Calculations on CaRh3B2 in P6/mmm, hexagonal with PBEsol with the coupling to phonons yield a linear specific heat coefficient of 2.84 mJ/(mol K²). With HSE, we obtain for CsCl-type CsAu in Pm-3m, cubic a net magnetization of 0.0 Bohr magnetons per atom. Calculations on La5Mg in Cmmm with GGA-PBEsol yield a formation enthalpy of 0.0 eV per atom. Calculations on KMgSb in F-43m, cubic with HSE yield a computed VBM–CBM gap of 1.2 eV. With a switching path (energies and Berry phases in r²SCAN+rVV10), we obtain for Ni2H3AsO6 in Cm, monoclinic a theoretical polarization switching field of 6.8 MV/cm. Calculations on K6PtTe2 in Fm-3m with GGA-PBE yield a crystal density of 3.07 g/cm3, a decomposition energy (negative if stable) of 260 meV atom⁻¹ and a cohesive energy per atom of 2.19 eV per atom. With r²SCAN, we obtain for Na3AgIn2 in Fd-3m a G-modulus of 13 GPa and a Young modulus of 32 GPa. With HSE, we obtain for Ca2PbF6 in Immm a net magnetization of 0.0 Bohr magnetons per atom. Experiment gives AgCdVO4 (Pnma) a volume of 13.29 Å³/atom (diffraction). Calculations on AgCdVO4 in Cm, monoclinic with r²SCAN yield a mean atomic volume of 14 Å3/atom. With r²SCAN, we obtain for CaCN2 in R-3m, rhombohedral an electronic dielectric constant of 3.20, a lowest optical phonon frequency at Γ of 250 1/cm and a top of the phonon spectrum at Γ with the LO–TO correction applied of 2222 1/cm. Calculations on La3Th2 in R-3m with r²SCAN+rVV10 yield a mean atomic volume of 34 Å3/atom. With r²SCAN, from the Fermi surface, we obtain for Y4Pt3Si in Pmc21, orthorhombic a mean plasma frequency of 2.16 eV. Calculations on CaRh2Be2 in I4/mmm, tetragonal with r²SCAN yield a mean atomic volume of 15 Å3/atom. With r²SCAN, we obtain for K2BeSnSb2 in Pm, monoclinic a computed minimum direct energy gap of 1.27 eV. With r²SCAN, we obtain for Ta2ZnC in P63/mmc, hexagonal a ρ(300 K) for 8 nm × 8 nm wire from r2SCAN of 54.4 micro-ohm cm. Calculations on Ba2Cu2I in P-6m2, hexagonal with r²SCAN+rVV10 yield a net magnetization of 0.0 Bohr magnetons per atom.